DFT results

| Compound | Space group | System | Theory | Result | experiment |
|---|---|---|---|---|---|
| cubic MoCoSi | F-43m | point defect Al_Si, 25% Al | DFT-PBE | lattice constant a 5.566 Å; mean distance from the doped site to its 4 nearest neighbours 2.470 Å; change in volume per atom 1.105 % | - |
| tetragonal Fe7Co4Ni3 | P4/mmm | point defect Cu_Fe (site 3 of 4), 14.3% Cu | DFT-PBEsol | lattice constant a 2.844 Å; lattice constant c 19.02 Å; mean distance from the doped site to its 14 nearest neighbours 2.590 Å; change in volume per atom -0.076 % | - |
| cubic VRu2Fe | Fm-3m | - | DFT-PBEsol | lattice constant a 5.908 Å | - |
| triclinic ScInSiGeO7 | P1 | point defect P_O (site 2 of 7), 1 in 21 | DFT-PBE | lattice constant a 4.822 Å; lattice constant b 5.573 Å; lattice constant c 5.761 Å; mean distance from the doped site to its nearest neighbour 2.245 Å; change in volume per atom 4.880 % | - |
| GeTe | Cm | In substituting for Ge, under -1.5% of biaxial strain in the (11-20) plane, 1 in 16 | DFT-PBEsol | lattice constant a 7.102 Å; lattice constant b 4.194 Å; lattice constant c 4.178 Å; mean distance from the doped site to its 6 nearest neighbours 3.009 Å; change in volume per atom 0.367 % | - |
| monoclinic As2Te3 | C2/m | - | PBE+D3(BJ) | lattice constant a 14.06 Å; lattice constant b 4.035 Å; lattice constant c 9.719 Å; density 6.453 g/cm³; mean distance to the nearest neighbour 2.749 Å; β of the conventional cell 96.27 ° | a = 14.4 Å (300 K, on the paper's own axes), density = 6 g/cm³ (monoclinic, single crystal, 293 K) |
| 3C-SiC | F-43m | In substituting for Si, 1 in 16 | DFT-PBEsol | lattice constant a 4.402 Å; mean distance from the doped site to its 4 nearest neighbours 2.137 Å; change in volume per atom 2.980 % | - |
| cubic Hf3N4 | I-43d | Ge substituting for N, 1 in 16 | DFT-r2SCAN | lattice constant a 6.801 Å; mean distance from the doped site to its 9 nearest neighbours 2.549 Å; change in volume per atom 5.215 % | - |
| trigonal WSSe | P3m1 | - | PBE+D3(BJ) | lattice constant a 3.215 Å; lattice constant c 24.94 Å | - |
| ZrTiSe2Te2 | Pm | - | PBE+D3(BJ) | lattice constant a 6.275 Å; lattice constant b 3.683 Å; lattice constant c 6.420 Å; density 6.180 g/cm³; mean distance to the nearest neighbour 2.650 Å; β of the conventional cell 90.23 ° | - |
| monoclinic Ge5Si3C2 | Cm | - | DFT-PBE | lattice constant a 12.05 Å; lattice constant b 3.660 Å; lattice constant c 9.123 Å; density 4.465 g/cm³; mean distance to the nearest neighbour 2.150 Å; β of the conventional cell 119.4 ° | - |
| monoclinic Ge4OS3 | Pm | point defect In_Ge (site 2 of 4), 12.5% In | rev-vdW-DF2 | lattice constant a 4.636 Å; lattice constant b 3.627 Å; lattice constant c 9.700 Å; mean distance from the doped site to its 3 nearest neighbours 2.600 Å; change in volume per atom 2.928 % | - |
| orthorhombic Ga3PAs2 | Pmm2 | point defect Si_As (site 3 of 3), 1 in 8 | DFT-PBEsol | lattice constant a 3.939 Å; lattice constant b 11.87 Å; lattice constant c 5.549 Å; mean distance from the doped site to its 4 nearest neighbours 2.377 Å; change in volume per atom -0.624 % | - |
| HfSe2 | - | atomically thin sheet | DFT-PBEsol | lattice constant a 3.707 Å; mean distance to the nearest neighbour 2.654 Å; height between the outermost atoms 3.140 Å; mean distance from Se to its 3 nearest neighbours 2.654 Å | - |
| trigonal Pt4S2Se3Te3 | P3m1 | point defect As_Te (site 2 of 3), 1 in 9 | PBE+D3(BJ) | lattice constant a 3.827 Å; lattice constant c 19.22 Å; mean distance from the doped site to its 3 nearest neighbours 2.486 Å; change in volume per atom -1.030 % | - |
| orthorhombic NbWS3Se | Pmm2 | - | PBE+D3(BJ) | lattice constant a 3.266 Å; lattice constant b 12.12 Å; lattice constant c 5.655 Å | - |
| trigonal SnGe2Si5 | P3m1 | point defect Sb_Ge (next to 1 Ge and 3 Si), 1 in 8 | DFT-r2SCAN | lattice constant a 3.996 Å; lattice constant c 13.12 Å; mean distance from the doped site to its 4 nearest neighbours 2.602 Å; change in volume per atom 1.601 % | - |
| orthorhombic MgW | Cmmm | under -1% of biaxial strain in the (010) plane | DFT-PBEsol | lattice constant a 3.321 Å; lattice constant b 4.256 Å; lattice constant c 4.651 Å | - |
| tetragonal GeSc2Te4 | I-4m2 | - | DFT-PBE | lattice constant a 5.910 Å; lattice constant c 11.71 Å; density 5.467 g/cm³; mean distance to the nearest neighbour 2.910 Å; shortest distance between two atoms 2.883 Å | - |
| Hf3Zr2N5 | C2/m | C substituting for N (site 2 of 3), 1 in 15 | DFT-r2SCAN | lattice constant a 5.575 Å; lattice constant b 3.224 Å; lattice constant c 13.31 Å; mean distance from the doped site to its 6 nearest neighbours 2.253 Å; change in volume per atom 0.577 % | - |
| orthorhombic NiSi | Pmmn | - | DFT-r2SCAN | lattice constant a 2.966 Å; lattice constant b 3.270 Å; lattice constant c 4.668 Å; density 6.368 g/cm³; mean distance to the nearest neighbour 2.334 Å; shortest distance between two atoms 2.334 Å | a = 3.027 Å (powder XRD, on the paper's own axes); NiSi (B31 (MnP type), Pnma): density = 5.86 g/cm³ |
| monoclinic Cd3TeS2 | Cm | point defect Sb_Te, 1 in 6 | DFT-r2SCAN | lattice constant a 7.481 Å; lattice constant b 13.01 Å; lattice constant c 7.000 Å; mean distance from the doped site to its 4 nearest neighbours 2.818 Å; change in volume per atom 0.056 % | - |
| orthorhombic Au6SnGe | Pmm2 | point defect Sb_Sn, 1 in 4 | DFT-PBEsol | lattice constant a 4.799 Å; lattice constant b 5.982 Å; lattice constant c 4.993 Å; mean distance from the doped site to its 12 nearest neighbours 2.966 Å; change in volume per atom 0.341 % | - |
| WGeSi | - | (100)-oriented film, about 8 Å thick | DFT-PBEsol | lattice constant a 3.257 Å; lattice constant b 8.013 Å; mean distance to the nearest neighbour 2.579 Å; height between the outermost atoms 6.689 Å | - |